{"formula": "BiSbO₂Se", "sg": "Cmmm, orthorhombic", "case": "biaxially strained by -2.25% in the (001) plane", "xc": "HSE06", "calculated Eg (direct) [eV]": 1.556}
{"formula": "AgGaSe2", "sg": "Fdd2", "measured": "AgGaSe2 (I-42d): volume 24.26 Å³/atom (diffraction)", "xc": "PBEsol", "mean atomic volume [Å3/atom]": 24}
{"formula": "Ba2Ag4InSn3", "sg": "P-4m2", "xc": "r2SCAN", "E_form [eV atom⁻¹]": -0.4}
{"formula": "carbon diselenide", "sg": "Pa-3, cubic", "xc": "HSE06", "remark": "doubtful: it includes the strain energy of another functional's geometry", "E_form [eV atom⁻¹]": 0.7}
{"formula": "Sc₄RuCo₂Zn", "sg": "R-3m, rhombohedral", "xc": "HSEsol", "calculated band-gap energy [eV]": 0.0}
{"formula": "C₂H₄P₄", "sg": "Cc, monoclinic", "xc": "r2SCAN+D3(BJ)", "effective mass of electrons [m0]": 1.45}
{"formula": "NbNiAs", "sg": "P-62m, hexagonal", "xc": "SevenNet-0 (machine-learned potential)", "wavenumber of the lowest-lying optical phonon at the Brillouin zone centre (negative if imaginary) [cm-1]": 73.02}
{"formula": "silver aluminum telluride", "sg": "Pna2₁, orthorhombic", "xc": "PBEsol", "remark": "doubtful", "static εr": 10}
{"formula": "MoMnCu₆", "sg": "P-6m2, hexagonal", "case": "keeping the MoMnCo₆ lattice", "xc": "r2SCAN+rVV10", "magnetic moment per atom [Bohr magnetons per atom]": 0.5}
{"formula": "YZnIn", "sg": "P63/mmc", "xc": "PET-MAD-S 1.6 (machine-learned potential)", "elastic Debye temperature θD [K]": 315.7}
{"formula": "PbAl₂HfO₆", "sg": "Amm2, orthorhombic", "xc": "PBEsol", "remark": "doubtful", "reciprocal of the direction-averaged inverse hole effective mass [m0]": 1.192}
{"formula": "In₆Te₂Se₃S", "sg": "P3m1, trigonal", "xc": "r2SCAN+D3(BJ)", "calculated Eg (direct) [eV]": 0.623}